First-principles data

Compound  Space group  Theory  Volume [Å³ per atom]  lab value
sudburyite (PdSb)  P63/mmc  r²SCAN  20.6  volume 20.10 Å³/atom (diffraction)
zinc-blende AlP  F-43m  PBE  20.9  -
hexagonal HfTaN₂  P6̄m2  r²SCAN  11.1  -
cubic LiIrIn₂  Fm3̄m  PBEsol  16.7  volume 16.88 Å³/atom (diffraction)